DFT results

[TM] LaCuO3 in R-3c, -0.5% biaxial strain in the (10-10) plane: N(E) within ~0.2 eV of E_F = 0.270 states/eV per atom
[DFT (PBEsol)] Mg4Zn3HgAs4 in P1: VRH shear modulus G = 16.81 GPa, Hill-averaged Young's modulus = 45.59 GPa, ν (Hill average) = 0.356, aggregate compressional wave velocity V_P = 3.755 km/s, v_t (polycrystal) = 1.775 km/s, Debye temperature from elastic wave velocities = 217.0 K
[r2SCAN+D4] Na2Bi2O2SSe in P4mm, uniaxial [001] strain of -1.5%: theoretical VBM–CBM gap = 1.3 eV
[WC] CaZn3Ge in P4mm: N(E) within ~0.2 eV of E_F = 0.253 states/eV per atom
[HSE06 hybrid DFT] RbKNaBi in F-43m: theoretical VBM–CBM gap = 0.5 eV
[DFT (PBEsol)] InAl4P5 in Cm: static ε_r = 11
[MN15] InGa3Te3S in P3m1, biaxially strained by +2% in the (0001) plane, cell otherwise fixed: theoretical VBM–CBM gap = 2.1 eV
[HSE06 hybrid DFT] KRbPdO2 in C2/m: theoretical VBM–CBM gap = 3.2 eV
[r2SCAN meta-GGA] NaBaAgSnS4 in I-4: length of lattice vector a = 7.122 Å, c-axis length = 8.153 Å, ρ = 4.137 g cm⁻³, mean distance to the closest neighbouring atom = 2.585 Å, mean bond length at the S site for 3-fold coordination = 2.576 Å
[HSE06 hybrid DFT] LaHS2 in P2_1/m, uniaxial [100] strain of -1%: lowest optical phonon frequency at Γ (imaginary shown as negative) = 69.51 cm⁻¹
[SevenNet-0 (machine-learned potential)] SrIn2O4 in Ama2: volume per atom = 18 Å^3/atom; vs measured: SrIn2O4 (Pnma): volume = 13.10 Å³/atom (diffraction)
[HSE06 hybrid DFT] Sc4Au3In in R-3m, at 1.5 gigapascals (remark: without LO-TO splitting): top zone-centre optical mode = 228 cm⁻¹